DFT results

RbPd4Si4 (rubidium palladium silicide) (space group I4/m) was studied in r²SCAN, from the optical spectrum, where its intraband plasma frequency equals 3.35 eV.
Within r²SCAN, ThSi2As4 (space group Cccm) is found to have a formation energy of -0.5 eV per atom.
Within r²SCAN, ThFe2P2 (thorium iron phosphide) (space group I4/mmm) is found to have a largest atom-resolved magnetic moment of 0.90 Bohr magnetons, a net magnetization of 0.00 T, a modulus of the electron spin polarization P(EF) of 0.0 % and an energy change from FM to the most stable non-FM ordering of -154 meV per magnetic atom.
Within HSE, NaLi3B4O8 (space group P1) is found to have a calculated minimum direct energy gap of 6.79 eV.
Within r²SCAN, Yb2TlGe2 (space group P4/mbm) is found to have a bulk elastic modulus of 52 GPa.
LiPtIn2 intermetallic (space group Fm-3m) was studied in r²SCAN+rVV10, where its formation energy equals -0.6 eV per atom.
Within r²SCAN, of the electrons alone, at long wavelengths, RbOH (space group Cmc21) is found to have a n of 1.571 and a linear birefringence of 0.007.
Ni4Zn3Ge (nickel zinc germanide) (space group Im-3m) was studied in r²SCAN, where its formation energy equals -0.2 eV per atom.
InSbO4 (space group Cmmm) was studied in r²SCAN, where its volume equals 12 Å3/atom.
Within r²SCAN, KZnVO4 (potassium zinc vanadium oxide) (space group I-4) (remark: without LO-TO splitting) is found to have a highest Γ-point phonon frequency of 900 1/cm.
P4O10 (space group R3c) was studied in r²SCAN, where its calculated density equals 1.95 g cm⁻³ and its cohesive energy per atom equals 5.07 eV per atom. In the lab, it shows a density of 2.3 g/cm³ (H-form) and a cohesive energy of 4.9512 eV per atom (hexagonal, 0 K).
NbFePt2 intermetallic (space group P4/mmm) was studied in r²SCAN, where its calculated density equals 14.85 g cm⁻³, its cohesive energy per atom equals 6.14 eV per atom and its electronic DOS g(EF) equals 0.467 per eV per atom.
Within GGA-PBEsol, Ni3Cd2S2 (nickel cadmium sulfide) (space group R-3m) is found to have a magnetic moment per atom of 0.0 Bohr magnetons per atom.
MnFeCoSi (manganese iron cobalt silicide) (space group F-43m) was studied in r²SCAN+rVV10, where its largest atom-resolved magnetic moment equals 2.80 Bohr magnetons, its net magnetization equals 1.09 T, its modulus of the electron spin polarization P(EF) equals 99 % and its energy change from FM to the most stable non-FM ordering equals 65 meV per magnetic atom. In the lab, it shows an ordered moment of 2.22 μB (polycrystal, for Mn, 295 K, XMCD sum rules) and a saturation moment per atom of 1.025 μB (5 K, SQUID magnetometry).
K3Sn3BiAs2 (potassium tin bismuth arsenide) (space group Cmc21) was studied in HSE06 with spin-orbit coupling, where its Eg (HSE06+SOC) equals 0.29 eV, its HSE06 spin splitting at the valence band maximum equals 191 meV, its HSE06 Rashba coefficient αR at the VBM equals 3.21 eV Å, its proportion of spin along one axis at the top of the valence band (HSE06 functional) equals 100 %, its HSE06 overall share of valence-band-edge spins along a single axis equals 100 % and its spin splitting at the bottom of the conduction band with the HSE06 hybrid functional equals 65 meV.
Within r²SCAN+rVV10, CuNH2 (space group P21/m) is found to have a calculated density of 3.42 g cm⁻³, a decomposition energy ΔEd (compound minus competing phases) of 138 meV/atom and a cohesive energy per atom of 3.51 eV per atom.
ZrTcGa intermetallic (space group Imma) was studied in isotropic Eliashberg theory in PBEsol, where its isotropic Eliashberg Tc equals 0.7 K.
Within r²SCAN, SrLuPt2P2 (strontium lutetium platinum phosphide) (space group P-3m1) is found to have a magnetic moment per atom of 0.0 Bohr magnetons per atom.
Within optB86b-vdW, SnO (tin oxide) (space group C2/c) is found to have a formation energy of -1.4 eV per atom. In the lab, SnO (P4/nmm) shows a formation enthalpy of -285 kJ/mol (298 K).
Within r²SCAN, BaSr3H4I4 (space group P4mm) is found to have a pressure coefficient of the mean refractive index of 112.98 10⁻³ per GPa, a stress-optical constant C_max of 98.48 per TPa, a highest AO figure of merit for longitudinal acoustic waves of 467.11 10⁻¹⁵ s³/kg and a largest Brillouin scattering figure of merit n⁷p²/ρv of 780.2 10⁻⁹ m² s/kg.
MgTa2O3N2 (space group Cmcm) was studied in an independent-particle absorption spectrum (r²SCAN, shifted to HSE06's gap), where its birefringence at a wavelength of 589 nm equals 0.536, its 589 nm refractive index equals 2.45 and its calculated offset of the absorption edge above Eg equals 0.19 eV.
Within r²SCAN, Pt5SnSi (platinum tin silicide) (space group P4/mmm) is found to have a volume of 16 Å3/atom.
Within r²SCAN+rVV10, Tl2PtSiS4 (space group I4/mcm) is found to have a volume of 23 Å3/atom.
ordered Ta0.5Nb2.5Te2 (space group P4mm) was studied in r²SCAN+rVV10, where its magnetic moment per atom equals 0.0 Bohr magnetons per atom.
Within r²SCAN, Ca2MgF6 (space group P312) is found to have a formation energy of -4.0 eV per atom.
Within r²SCAN+rVV10, Sb3AsO6 (space group P-1) is found to have a calculated electronic band gap of 3.4 eV.
Within r²SCAN, Zn2Pt3O8 (space group C2/m) (temperature: 300) is found to have a phonon mean-free-path at a normalised accumulated thermal conductivity of 0.5 at 300 K (Peierls–Boltzmann equation, r²SCAN) of 193.6 nm.
TbMg intermetallic (space group Pm-3m) was studied in r²SCAN, where its calculated density equals 5.53 g cm⁻³ and its electronic DOS g(EF) equals 1.37 per eV per atom.
Within r²SCAN+rVV10, BaMg2PbSn (space group P4/nmm) is found to have a calculated density of 5.76 g cm⁻³, a decomposition energy ΔEd (compound minus competing phases) of -7 meV/atom, a cohesive energy per atom of 3.05 eV per atom and an electronic DOS g(EF) of 0.22 per eV per atom.
Ag2ScInS4 (silver scandium indium sulfide) (space group R-3m) was studied in r²SCAN+rVV10, averaged at 300 K, where its mean hole effective mass mh* equals 0.71 m₀.
SnWO3F2 (space group P1) was studied in r²SCAN with independent particles and HSE06's gap, at long wavelengths, where its static birefringence Δn (IPA) equals 0.139 and its long-wavelength refractive index (IPA) equals 2.03.
Na3HO (space group R-3) was studied in rev-vdW-DF2, where its formation energy equals -0.8 eV per atom.